{"formula": "Ti2CuAl", "sg": "P4/mmm", "xc": "PET-OMat-S (machine-learned potential)", "remark": "without LO-TO splitting", "highest Γ-point phonon frequency [cm⁻¹]": 309}
{"formula": "PdCuSn2", "sg": "P-3m1", "xc": "r2SCAN", "electronic density of states near the Fermi level (within about 0.2 eV) [states/eV per atom]": 0.316, "⟨v_F⟩ [10⁵ m/s]": 10.67, "isotropic shear modulus μ (Hill approximation) [GPa]": 34.99, "aggregate Young's modulus Y (VRH) [GPa]": 94.24, "C11 [GPa]": 131.4, "C12 [GPa]": 95.25}
{"formula": "Sc3AgN", "sg": "Pm-3m", "xc": "PET-MAD-S 1.6 (machine-learned potential)", "lowest zone-center optical phonon frequency (negative if imaginary) [cm⁻¹]": 135.9}
{"formula": "HfSiC2", "sg": "P3m1", "xc": "TASK", "effective mass of electrons [m₀]": 0.33}
{"formula": "NaN3", "sg": "R-3m", "xc": "LDA", "direction-averaged hole mass m_h (harmonic mean) [m₀]": 1.937, "C11 [GPa]": 42.33, "C12 [GPa]": 21.07, "C13 [GPa]": 31.71, "C33 [GPa]": 123.4}
{"formula": "rutile SnO2", "sg": "P4_2/mnm", "case": "under uniaxial strain of +0.5% in the [001] direction", "xc": "PBEsol", "⟨ε_⊥⟩ [%]": -0.182}
{"formula": "C15 NaAu2", "xc": "r2SCAN", "remark": "without LO-TO splitting", "highest Γ-point phonon frequency [cm⁻¹]": 204}
{"formula": "wurtzite ZnS", "sg": "P63mc", "case": "-2% uniaxial strain along [0001]", "experimental value": "unstrained ZnS (F-43m): highest zone-centre phonon = 277 cm⁻¹ (Raman scattering at room temperature)", "xc": "PBEsol", "remark": "without LO-TO splitting", "highest Γ-point phonon frequency [cm⁻¹]": 347}